We ran LDA on Ti3O in R-3c and found that its density of states N(E) averaged over approximately E_F ± 0.2 eV is 0.543 states/eV per atom. We ran MACE-MPA-0 (machine-learned potential) on V4InAlC2 in P-6m2 and found that its formation energy is -0.47 eV atom⁻¹. When Al1 C2 Hf4 P1 in P-6m2, No. 187 (same cell size and shape as Hf4InPC2) is calculated with PBEsol, the lowest zone-centre optic mode frequency (negative when imaginary) is 65.89 cm⁻¹. When chalcopyrite ZnSnSb2 (ε = -3% along [110], all other strain components zero) is calculated with PBEsol, the energy relative to the unstrained structure is 7.603 meV/atom and the uniaxial normal stress (compression negative) is -2.728 GPa. We ran MACE-MPA-0 (machine-learned potential) on IrPdGe4 in P4/mmm (on the lattice of IrNiGe4) and found that its lowest zone-centre optic mode frequency (negative when imaginary) is 67.87 cm⁻¹. When B2 Hf2 In1 in Cmmm, No. 65 is calculated with HSE06, the computed band gap E_g is 0.00 eV. When Al1 B3 P2 Sb2 in Cmm2, No. 35 (at 3 gigapascals) is calculated with r2SCAN, the density of states N(E) averaged over approximately E_F ± 0.2 eV is 0.019 states/eV per atom. We ran PET-OMat-S (machine-learned potential) on Ga3 S4 Te4 Tl1 in P1, No. 1 and found that its formation energy is -0.09 eV atom⁻¹. Experimentally, unstrained CdTe (F-43m) has a band gap of 1.56 eV (bulk). When zinc-blende CdTe in F-43m, No. 216 (ε_biax = -1% in the (111) plane) is calculated with LC-ωPBE, the computed minimum vertical band gap is 6.038 eV. We ran GFN1-xTB (tight binding) on SiGe4C in P3m1 (at 1.5 GPa) and found that its average volume per atom is 20.0 Å3/atom. When La3 Mg2 Sn1 in Cmmm, No. 65 is calculated with PBEsol, the lowest zone-centre optic mode frequency (negative when imaginary) is 31.23 cm⁻¹. We ran r2SCAN on Cu1 In1 Y2 in Fm-3m, No. 225 and found that its density is 6.132 g/cm3, its average nearest-neighbor distance is 3.152 Å, its lattice parameter a is 7.280 Å and its avg. NN distance at the In site (8 neighbors) is 3.152 Å. We ran PET-MAD-S 1.6+D3(BJ) (machine-learned potential) on As2 Ga1 In3 N2 in Cm, No. 8 (ε_biax = -1% in the (010) plane) and found that its average volume per atom is 19.4 Å3/atom. We ran MACE-MPA-0 (machine-learned potential) on Ba1 In4 O8 Sr1 in P-31m, No. 162 and found that its lowest zone-centre optic mode frequency (negative when imaginary) is -150.2 cm⁻¹. We ran rMGGAC on SrPbSn2O6 in R3 (-1.6% uniaxial strain along [0001]) (remark: doubtful: the run may have ended in a false, metastable or unconverged electronic or spin state) and found that its computed minimum vertical band gap is 3.042 eV. When In2SnGeTe6 in P31m is calculated with BEEF-vdW, the average volume per atom is 36.4 Å3/atom. When PbCdSn2Se4 in P2/m (+0.8% biaxial strain in the (001) plane) is calculated with PET-OMAD-S (machine-learned potential), the energy relative to the unstrained structure is 0.560 meV/atom and the average in-plane stress (tensile positive) is 0.440 GPa. We ran HSE06+D3 on F in R-3m, No. 166 (at 4 gigapascals) (remark: doubtful: two programs disagree under rVV10) and found that its computed band gap E_g is 5.54 eV. When Ge1 Pt3 Si2 Ti3 in Imm2, No. 44 is calculated with WC (remark: doubtful), the electron band mass is 0.53 m_0. We ran rVV10 on Ag1 As1 Ca4 in P2/m, No. 10 and found that its average volume per atom is 34.1 Å3/atom. We ran PBEsol on Au1 O2 Rb1 in C2/m, No. 12 and found that its n at 193 nm is 1.725, its extinction coefficient at 193 nm is 0.955 and its zero-frequency electronic refractive index (directional average) is 2.055. When Cr5 Ta3 in P4/mmm, No. 123 is calculated with PET-OMat-S (machine-learned potential), the formation energy is 0.01 eV atom⁻¹. We ran PBEsol on AgGa3As2S2 in P-4m2 and found that its elastic modulus C33 is 97.78 GPa, its elastic modulus C44 is 35.61 GPa, its Poisson's ratio (Voigt–Reuss–Hill average) is 0.311, its longitudinal sound velocity v_l (polycrystalline) is 4.679 km/s, its transverse elastic wave velocity in the polycrystal is 2.453 km/s and its θ_D from the mean sound velocity is 291.9 K. When As1 Ga6 P4 Sb1 in P3m1, No. 156 is calculated with GFN1-xTB (tight binding), the elastic modulus C44 is 11.56 GPa, the Poisson's ratio (Voigt–Reuss–Hill average) is 0.351, the Vickers hardness predicted by an empirical model is 3.192 GPa, the longitudinal sound velocity v_l (polycrystalline) is 4.621 km/s, the transverse elastic wave velocity in the polycrystal is 2.214 km/s and the θ_D from the mean sound velocity is 258.0 K. We ran PBEsol on Cu1 Ni2 Sn1 in I-4m2, No. 119 and found that its density of states N(E) averaged over approximately E_F ± 0.2 eV is 0.599 states/eV per atom, its ⟨v_F⟩ is 5.269 10⁵ m/s, its shear modulus (VRH average) is 50.87 GPa, its polycrystalline Young's modulus (Hill) is 138.9 GPa, its elastic modulus C11 is 215.6 GPa and its elastic modulus C12 is 148.9 GPa. Experimentally, unstrained Cu2ZnSnS4 (I-4) has a highest zone-centre phonon of 352 cm⁻¹ (single crystal, polarised Raman scattering). We ran PBEsol on Cu2ZnSnS4 in I-42m (-1.5% uniaxial strain along [100]) (remark: without LO-TO splitting) and found that its ω_max(Γ) is 345 cm⁻¹. We ran PBEsol on Ag1 Al5 in C2/m, No. 12 (same cell size and shape as NiAl5) and found that its λ_e-ph is 0.353 and its average distance an electron travels between collisions at 300 K is 16.46 nm. We ran PBEsol on half-Heusler TiIrAs and found that its hole eff. mass (directional harmonic avg.) is 0.419 m_0, its shear modulus (VRH average) is 66.34 GPa, its polycrystalline Young's modulus (Hill) is 177.9 GPa, its elastic modulus C11 is 251.5 GPa and its elastic modulus C12 is 154.2 GPa. We ran r2SCAN on Ca1 F4 Tl2 in I4/mmm, No. 139 and found that its formation energy is -2.83 eV atom⁻¹. We ran PBEsol on Be4 Mg1 S2 Se3 in R3m, No. 160 and found that its formation energy is -0.95 eV atom⁻¹. We ran evGW0@r²SCAN on Ca1 Pb2 Se3 Sr1 Te1 in Pm, No. 6 and found that its computed band gap E_g is 2.23 eV. When Bi2 Pb3 Se6 in R-3m, No. 166 is calculated with HSE06, the computed minimum vertical band gap is 0.903 eV.